{"compound": "BaF6Si", "space_group": "R-3", "method": "PET-MAD-S 1.6 (machine-learned potential)", "remark": "without LO-TO splitting", "maximum zone-center phonon frequency (no LO-TO splitting) [cm-1]": 740}
{"compound": "Ge2Sn2STe3", "space_group": "P4/mmm", "method": "PET-OMAD-S (machine-learned potential)", "remark": "without LO-TO splitting", "maximum zone-center phonon frequency (no LO-TO splitting) [cm-1]": 139}
{"compound": "C4Hf5O", "space_group": "Immm", "method": "SevenNet-0 (machine-learned potential)", "remark": "without LO-TO splitting", "maximum zone-center phonon frequency (no LO-TO splitting) [cm-1]": 590}
{"compound": "Ag7Al", "space_group": "P-1", "method": "EAM (force field)", "remark": "without LO-TO splitting", "maximum zone-center phonon frequency (no LO-TO splitting) [cm-1]": 225}
{"compound": "Co2Nb3Si4Ti", "space_group": "C2", "method": "DFT-PBEsol", "remark": "without LO-TO splitting", "maximum zone-center phonon frequency (no LO-TO splitting) [cm-1]": 495}
{"compound": "Ta2Ni2Au", "space_group": "P4/mbm", "method": "EAM (force field)", "remark": "without LO-TO splitting", "maximum zone-center phonon frequency (no LO-TO splitting) [cm-1]": 290}
{"compound": "NiSi3Ti", "space_group": "Cmmm", "method": "DFT-HSE06", "remark": "without LO-TO splitting", "maximum zone-center phonon frequency (no LO-TO splitting) [cm-1]": 547}
{"compound": "AuGaS2", "space_group": "I-42d", "method": "PET-OMAD-S (machine-learned potential)", "remark": "without LO-TO splitting", "maximum zone-center phonon frequency (no LO-TO splitting) [cm-1]": 345}
{"compound": "Co3Ga2Zn2", "space_group": "R-3m", "method": "PET-OMat-S (machine-learned potential)", "remark": "without LO-TO splitting", "maximum zone-center phonon frequency (no LO-TO splitting) [cm-1]": 254}
{"compound": "InMgPbSn", "space_group": "P4mm", "method": "DFT-PBEsol", "remark": "without LO-TO splitting", "maximum zone-center phonon frequency (no LO-TO splitting) [cm-1]": 187}
{"compound": "P4Sc5Se", "space_group": "R-3m", "method": "MACE-MPA-0 (machine-learned potential)", "remark": "without LO-TO splitting", "maximum zone-center phonon frequency (no LO-TO splitting) [cm-1]": 339}
{"compound": "B12Zr", "space_group": "Fm-3m", "system": "(111) plane strained biaxially by +2.4%", "method": "CHGNet 0.3.0 (machine-learned potential)", "remark": "without LO-TO splitting", "maximum zone-center phonon frequency (no LO-TO splitting) [cm-1]": 939, "experiment": "unstrained B12Zr (Fm-3m): highest zone-centre phonon 1090 cm⁻¹ (single crystal, polarised Raman scattering)"}